DFT results

| formula | symmetry | system | measured | functional | result |
|---|---|---|---|---|---|
| MoOS | F-43m | +5.4% shear strain between [001] and [110] | - | PBEsol | lowest q = 0 optical phonon frequency ν_opt (minus sign if imaginary) -145.6 cm⁻¹ |
| RuCu2Al6 | P-3m1, trigonal | - | - | PET-OMat-S (machine-learned potential) | lowest q = 0 optical phonon frequency ν_opt (minus sign if imaginary) 80.84 cm⁻¹ |
| MoVS3Se | P3m1 | - | - | PBE | density of states within about 0.2 eV of the Fermi energy 0.336 states/eV per atom; spin polarization P close to the Fermi level -45.61 %; largest local magnetic moment (spin contribution) 0.721 μB |
| Eu2WB2 | P42/mnm, tetragonal | - | - | PBE+U | average volume per atom 20.9 A^3/atom |
| ErNbMo4 | F-43m, cubic | +2% uniaxial strain along [110] | - | SevenNet-l3i5 (machine-learned potential) | average volume per atom 18.2 A^3/atom |
| L12 Ni3Pd | Pm-3m, cubic | - | - | WC | spin polarization P close to the Fermi level -80.94 %; Voigt–Reuss–Hill shear modulus 95.14 GPa; Hill Young's modulus EH 250.8 GPa; C11 306.3 GPa; C12 191.4 GPa; C44 133.4 GPa |
| ordered ZnS0.5Te0.5 | P3m1, trigonal | -2.25% biaxial strain in the (11-20) plane | - | r2SCAN | energy difference ΔE with respect to the unstrained lattice 9.466 meV atom⁻¹; average in-plane stress (tensile positive) -2.609 GPa |
| SnGeO4 | Cmmm | +3% uniaxial strain along [100] | - | rigid-ion Morse (force field) | energy difference ΔE with respect to the unstrained lattice 10.48 meV atom⁻¹; σ_uniaxial (tensile > 0) 10.27 GPa |
| RhCo11 | Pmm2, orthorhombic | +1.5% biaxial strain in the (100) plane | - | PBEsol | longest Rh–X distance (X = first-shell neighbor) 2.550 Å; εzz (z normal to the (100) plane) -1.131 % |
| YHfFe4 | F-43m | spins ferromagnetic | - | PBEsol | average volume per atom 14.3 A^3/atom |
| VF2 | P42/mnm | - | volume 12.44 Å³/atom (diffraction) | PBE | average volume per atom 12.8 A^3/atom |
| Sc4Ga3BN8 | Pm, monoclinic | at 6 GPa | - | PBE | theoretical energy gap 2.11 eV |
| Pt12ZnAl3 | P4/mmm, tetragonal | - | - | PET-OMat-S (machine-learned potential) | average volume per atom 15.1 A^3/atom |
| PtPdNi2 | C2/m, monoclinic | +1% uniaxial strain along [100] | - | BLYP | average volume per atom 14.2 A^3/atom |
| ordered Zr0.75Ti0.25N | P4/mmm, tetragonal | +1.5% biaxial strain in the (001) plane, other dimensions held | - | PBE | density of states within about 0.2 eV of the Fermi energy 0.393 states/eV per atom; energy difference ΔE with respect to the unstrained lattice 9.755 meV atom⁻¹; average in-plane stress (tensile positive) 8.523 GPa |
| SnGeSi2O8 | Pmmm, orthorhombic | +0.5% uniaxial strain along [010] | - | PBEsol | theoretical energy gap 2.26 eV |